We ran HSEsol on a (112̄0) slab of intermetallic Sr₃Bi₂ in P3̄m1, No. 164 (film 11.2 angstroms in thickness) and found that its calculated Eg is 0.56 eV.
When a (001) slab of NaCdAs (sodium cadmium arsenide) in Pnma, No. 62 (film 8.0 angstroms in thickness) is calculated with LDA, the calculated Eg is 0.21 eV.
Experiment gives SrS (Fm-3m) a band gap of 4.1 eV. We ran RS-DDH on rock-salt SrS and found that its calculated Eg is 4.07 eV.
Measurements on bulk MoNi4 (I4/m) find a band gap of 0 eV (metallic, no gap). We ran HSE06 on a (101) slab of β-MoNi₄ (film 6.0 angstroms in thickness) and found that its calculated Eg is 0.00 eV.